| formula | symmetry | system | functional | remark | result | lab value |
|---|---|---|---|---|---|---|
| Al₂NP | Pmc2₁, no. 26 | -2% biaxial strain in the (010) plane | PET-OMat-S (machine-learned potential) | - | volume 15 Å³ per atom | - |
| B3Al3P2Sb4 | P3m1 | - | MACE-MPA-0 (machine-learned potential) | doubtful: it relaxed to a cell whose proportions differ from the given one's by over 8% | volume 19 Å³ per atom | - |
| CdGaAsTe | R3m, no. 160 | - | GGA-PBEsol | - | energy of formation -0.2 eV per atom | - |
| YGaP2 | P-4m2 | - | GGA-PBEsol | doubtful: the gap is so narrow that the bands may be crossed or inverted | calculated band gap 0.1 eV | - |
| PbS | P21/m | - | GGA-PBEsol | doubtful | mean electronic relative permittivity 11.41; long-wavelength refractive index (mean over directions) 3.378 | PbS (Fm-3m): refractive index = 4.2 (mean over infrared transmission region); PbS (rock-salt, Fm-3m): electronic permittivity = 18.4 |
| SrZnO₂ | R-3m, no. 166 | +1% biaxial strain in the (10-10) plane | GGA-PBEsol | - | volume 19 Å³ per atom | unstrained SrZnO2 (Pnma): volume = 13.90 Å³/atom (diffraction) |
| CdZn₃O₄ | P-4m2, no. 115 | - | r²SCAN | - | mean electron mass 0.13 electron masses | - |
| BaNi₂Si | Pmmn, no. 59 | - | SevenNet-l3i5 (machine-learned potential) | - | energy of formation -0.5 eV per atom | - |